Simulation summary

crystal & symmetry & case & measured & theory & remark & result \\
\hline
TiMoC & I-4m2 & - & - & DFT (r2SCAN) & - & ΔHf -0.47 eV per atom \\
Pt & Fm-3m & - & Debye temperature = 234 K (bulk value, not surface) & DFT (PBE) & - & elastic Debye temperature θD 219.6 K \\
beta-HGaO2 & Pmn21 & - & - & DFT (PBEsol) & - & GH 103.6 GPa; polycrystalline Young's modulus (Hill) 256.6 GPa; VRH Poisson's ratio 0.238; longitudinal sound velocity vl (polycrystalline) 7.434 km s⁻¹; aggregate shear-wave velocity VS 4.358 km s⁻¹ \\
HfIr3 & Pm-3m & -1.2% biaxial strain in the (001) plane & - & DFT (r2SCAN) & - & bulk resistivity × MFP, basal plane 8.097 10⁻¹⁶ Ω m²; c-axis resistivity scaling figure of merit (ρ0λ) 8.559 10⁻¹⁶ Ω m²; ΔE vs. the undeformed cell 6.562 meV/atom; mean in-plane stress (negative in compression) -5.666 GPa \\
RuAlN2 & P-4m2, #115 & - & - & DFT (PBEsol) & - & bulk modulus K 228 GPa \\
ZnO & - & at 4 GPa & ZnO (P63mc) at ambient pressure: volume = 11.90 Å³/atom (293 K, diffraction) & DFT (PBE) & - & average volume per atom 12.0 Å3/atom \\
HfZr3N4 & Pm-3m & - & - & DFT (PBE) & - & average DOS within approximately ±0.4 eV of the Fermi level 0.317 states/eV per atom \\
Ti2InB & P6_3/mmc, #194 & - & - & DFT (r2SCAN) & without LO-TO splitting & highest optical phonon frequency at Γ 602 cm^-1 \\